formula & space group & system & functional & remark & E$_{vac}$ − E$_F$ [eV] & lab value \\
\hline
NbTiHf$_2$N$_4$(100) surface & I$\bar{4}$m2 & 4.4-Å-thick slab & HSE06 & - & 2.31 & - \\
Y3Pt2Ga4 & C2/m & (110) surface, 7.9 Å film & r2SCAN & - & 3.86 & - \\
In$_3$Se(11$\bar{2}$0) surface & R$\bar{3}$m & 5.9-Å-thick slab & vdW-DF3-opt1 & - & 4.13 & - \\
CuAg$_2$Mg(100) surface & I4/mmm & 8.0-Å-thick slab & PBEsol & - & 4.14 & - \\
CuLuAs$_2$(100) surface & P4/nmm & 5.7-Å-thick slab & HSE03 & - & 4.64 & - \\
Hf$_3$N(11$\bar{2}$0) surface & R$\bar{3}$c & 11.0-Å-thick slab & LDA & - & 3.48 & - \\
AlInTi$_2$(110) surface & P4/mmm & 8.1-Å-thick slab & PBEsol & - & 4.12 & - \\
AlZn$_3$Ca(100) surface & I4mm & 4.2-Å-thick slab & SOGGA & - & 3.47 & - \\
rutile molybdenum(IV) oxide(110) surface & - & 6.9-Å-thick slab & r2SCAN & - & 5.80 & MoO2 (monoclinic distorted rutile, P21/c): work function = 5.15 eV (VLEED) \\
Cu$_5$Pd(100) surface & Cmmm & 7.3-Å-thick slab & r2SCAN & - & 4.66 & - \\
Zr$_2$Sc$_2$N$_3$(001) surface & C2/m & 16.3-Å-thick slab & HISS+SOC & - & 3.50 & - \\
Co4Pd & R-3m & (11-20) surface, 7.6 Å film & r2SCAN & - & 4.41 & - \\
WTi2O6 & P-31m & (10-10) surface, 17.2 Å film & HSE06 & - & 3.21 & - \\
Al$_3$AgCo$_2$(110) surface & P4/mmm & 6.0-Å-thick slab & r2SCAN & - & 4.76 & - \\
BiMnSe3 & P21/m & (100) surface, 12.0 Å film & PBEsol & - & 4.84 & - \\
LaAuZn2Ge & I4mm & (100) surface, 8.5 Å film & HSE06 & - & 3.44 & - \\
InSc$_2$S(11$\bar{2}$0) surface & R3m & 8.8-Å-thick slab & HSE06 & - & 2.87 & - \\
Zn$_6$CuHf$_2$(0001) surface & P$\bar{3}$m1 & 11.1-Å-thick slab & BEEF-vdW & - & 4.65 & - \\
PdLaGe$_2$(001) surface & Cmcm & 8.8-Å-thick slab & vdW-DF2 & - & 4.05 & - \\
Ba2Sr2Ca3 & P-1 & (001) surface, 17.4 Å film & PBEsol & - & 2.66 & - \\
Ag$_3$Pd$_2$Mg$_4$(10$\bar{1}$0) surface & P$\bar{3}$m1 & 7.8-Å-thick slab & PBEsol & - & 4.07 & - \\
AlTaTi(10$\bar{1}$0) surface & P6$_3$/mmc & 3.9-Å-thick slab & SCAN+rVV10 & - & 3.97 & - \\
Sn$_4$CuCo(101) surface & P4/mmm & 3.6-Å-thick slab & HSE12s & doubtful: the cells may be in different spin or electronic states, so their differences needn't come from the stated change & 4.25 & - \\
AgAuSc & - & (110)-oriented film, with a thickness of about 7 Å & GAM & - & 3.98 & - \\
GaB$_2$P$_3$(100) surface & Imm2 & 5.1-Å-thick slab & PBEsol & - & 5.61 & - \\
Zr3NbS8 & R-3m & sheet, 1 layer & r2SCAN & - & 5.46 & - \\
FeIr2Pt & I-4m2 & (100) surface, 3.8 Å film & HISS & doubtful & 5.03 & - \\
GaHf$_2$N(11$\bar{2}$0) surface & R3m & 6.3-Å-thick slab & r2SCAN+D3(BJ)-ATM & - & 3.37 & - \\
alpha-NiS & P63/mmc & (10-10) surface, 5.9 Å film & r2SCAN & - & 5.52 & - \\
Cu$_4$Ni$_2$Y & - & (101)-oriented film, with a thickness of about 8 Å, orientation given in the ordered crystal's own axes & HSE06 & - & 4.43 & - \\
IrHf$_2$Si$_2$(100) surface & P4/mbm & 6.2-Å-thick slab & rev-vdW-DF2 & - & 4.34 & - \\
ScPtAgIn & F-43m & (110) surface, 11.6 Å film & HSE06 & - & 4.14 & - \\